CsZn2BO3Cl2 [R32] (-1% equibiaxial strain in (0001)) was studied in DFT-HSE06, where its lattice constant a equals 4.949 Å, its c-axis lattice parameter equals 29.56 Å, its density equals 3.126 g cm⁻³, its mean distance to the closest neighbouring atom equals 1.930 Å, its shortest Cs–neighbor distance in the first coordination shell equals 3.439 Å and its largest Cs–ligand distance in the first coordination shell equals 3.439 Å.

Within r2SCAN+D3(BJ), HfSn$_4$S$_6$Se$_4$ [P3m1] (biaxially strained by +1.5% in the (0001) plane) is found to have a lattice constant a of 3.768 Å, a c-axis lattice parameter of 29.91 Å, a density of 5.246 g cm⁻³, a mean distance to the closest neighbouring atom of 2.627 Å, a shortest Se–neighbor distance in the first coordination shell of 2.670 Å and a largest Se–ligand distance in the first coordination shell of 2.691 Å.

Within DFT-r2SCAN, SrMg$_2$Sn$_2$ [I4/mmm] is found to have a lattice constant a of 4.769 Å, a c-axis lattice parameter of 12.38 Å, a density of 4.407 g cm⁻³, a mean distance to the closest neighbouring atom of 3.047 Å, a shortest Sr–neighbor distance in the first coordination shell of 3.667 Å and a largest Sr–ligand distance in the first coordination shell of 3.907 Å.

Within HSE06+D3, ICl3 [P-1] is found to have a lattice constant a of 5.626 Å, a b-axis lattice constant of 5.971 Å, a c-axis lattice parameter of 8.554 Å, a density of 2.886 g cm⁻³, a mean distance to the closest neighbouring atom of 2.437 Å and a shortest I–neighbor distance in the first coordination shell of 2.345 Å. Measurements on it find a = 5.48 Å (X-ray diffraction, on the paper's own axes) and a density of 3.2 g/cm³.